DFT results

According to DFT-PBE, Al₄Rh₃ [P4/mmm, no. 123] has a calculated energy band gap of 0.00 eV.
At the DFT-HSE06 level, KMn2P2 [I4/mmm] shows a calculated energy band gap of 0.00 eV.
At the DFT-HSE06 level, I₁₀NiY₆ [P1̄, no. 2] shows a calculated energy band gap of 0.87 eV.
At the GW (G0W0@r2SCAN) level, BeCN2 [I-42d] (start: r²SCAN) shows a calculated energy band gap of 7.24 eV.
According to GW (G0W0@r2SCAN), AgBiSe2 [P-3m1] (start: r²SCAN) has a calculated energy band gap of 0.77 eV.
According to DFT-HSE06, ordered Hf₀.₅Zr₀.₅Cl₃ [P31m, no. 157] has a calculated energy band gap of 1.02 eV.
According to DFT-r2SCAN, Cl₄Cs₂Hg [Ama2, no. 40] has a calculated energy band gap of 3.60 eV.
At the r2SCAN+U level, CrO₃V [Ibca, no. 73] shows a calculated energy band gap of 1.35 eV.
At the DFT-r2SCAN level, Sc₂Sn₃Zr₃ [P6₃/mcm, no. 193] shows a calculated energy band gap of 0.00 eV.
According to r2SCAN+U, Mg2Mo3O8 [P63mc] has a calculated energy band gap of 2.50 eV.
At the r2SCAN+rVV10 level, BaPt₂Rb₂Te₄ [Immm, no. 71] shows a calculated energy band gap of 0.37 eV.
At the DFT-HSE06 level, F₈I₂Pb₅ [R3m, no. 160] shows a calculated energy band gap of 3.73 eV.
At the DFT-r2SCAN level, KMgCl3 [P4/mbm] shows a calculated energy band gap of 5.47 eV.
At the DFT-HSE06 level, BrClPd [I4̄, no. 82] shows a calculated energy band gap of 2.12 eV.
According to DFT-r2SCAN, AlSi₃W₂ [P4mm, no. 99] has a calculated energy band gap of 0.00 eV.
According to DFT-r2SCAN, N₆Ta₃Ti₂ [C2/m, no. 12] has a calculated energy band gap of 0.00 eV.
According to r2SCAN+D4, Nb2I7Br [Cc] has a calculated energy band gap of 0.76 eV.
According to DFT-HSE06, monoclinic PdSe₂ has a calculated energy band gap of 0.47 eV. In the lab, PdSe2 (layered pentagonal, Pbca) shows a band gap of 0.5 eV (optical transmission and reflection).
At the GW (G0W0@HSE06) level, TlTeO3F3 [R3] (start: HSE06) shows a calculated energy band gap of 3.43 eV.
According to r2SCAN+rVV10, AuTeTl [Cmcm, no. 63] has a calculated energy band gap of 0.58 eV.
At the DFT-HSE06 level, Ba2TiReO6 [Fm-3m] shows a calculated energy band gap of 0.88 eV.
At the DFT-HSE06 level, OTeZr [P4/nmm, no. 129] shows a calculated energy band gap of 1.29 eV.
At the r2SCAN+U level, CaNa₂O₄Ti [P2₁/m, no. 11] shows a calculated energy band gap of 3.49 eV.
At the r2SCAN+U level, γ-F₆Na₂U shows a calculated energy band gap of 2.08 eV.